DFT results

compound & symmetry & case & experiment & theory & unit-cell edge length a [angstrom] & b lattice parameter [angstrom] & c [angstrom] & ρ [g/cm^3] & average nearest-neighbor distance ⟨d$_{NN}$⟩ [angstrom] & d$_{min}$(N–first shell) [angstrom] \\
\hline
C$_{6}$H$_{8}$N$_{8}$O$_{8}$ & C2/m, No. 12 & 6 GPa & C6H8N8O8 (C2/m): a = 12.194, b = 9.883, c = 5.213 Å (294 K, X-ray diffraction, on the paper's own axes) & HSE06+D3 & 11.88 & 9.572 & 4.801 & 2.200 & 1.192 & 1.010 \\